Simulation summary

lonsdaleite silicon | Stillinger-Weber (force field) | volume per atom: 20.0 Å3/atom [observed: Si (Fd-3m): volume 20.02 Å³/atom (diffraction)]
α-silicon nitride (P31c) | GFN1-xTB (tight binding) | volume per atom: 11.4 Å3/atom [observed: volume 10.49 Å³/atom (diffraction)]
gadolinium monoxide (GdO) (R3m) | PBEsol | volume per atom: 18.7 Å3/atom
antimony pentoxide (Sb2O5) (P21/c), -1.6% (100) biaxial strain | PBEsol | volume per atom: 11.3 Å3/atom [observed: unstrained Sb2O5 (C2/c): volume 11.37 Å³/atom (diffraction)]
tungsten molybdenum nitride (WMoN2) (Pmm2) | PBE | volume per atom: 10.3 Å3/atom
Ti4Co5Ni (P4/mmm), -0.5% biaxial strain in the (110) plane | PET-OMat-S (machine-learned potential) | volume per atom: 12.6 Å3/atom
GeHgLi4O4 (C2/m), pressurized to 12 GPa | SevenNet-0 (machine-learned potential) | volume per atom: 10.0 Å3/atom
lanthanum rhodium germanide (LaRhGe3) (I4mm) | WC | volume per atom: 19.5 Å3/atom
TiTa6 (R-3) | PBEsol | volume per atom: 17.5 Å3/atom
PtGeO2 (P4mm) | r²SCAN+rVV10 | volume per atom: 13.8 Å3/atom
S4Se4Sn3Ti (P3m1) | PBE+D3(BJ) | volume per atom: 23.1 Å3/atom
indium aluminum oxide (InAlO3) (R32) | PBE | volume per atom: 10.9 Å3/atom